Simulation summary

In the lab, NaBiO3 (R-3) shows a volume of 14.31 Å³/atom (diffraction). At the RPBE level, ilmenite NaBiO3 (No. 148) shows a volume per atom of 15.8 Å^3/atom.

In the lab, CsErZnSe3 (Cmcm) shows a volume of 29.45 Å³/atom (153 K, diffraction). At the optB88-vdW level, CsErZnSe3 (No. 63) shows a volume per atom of 29.6 Å^3/atom.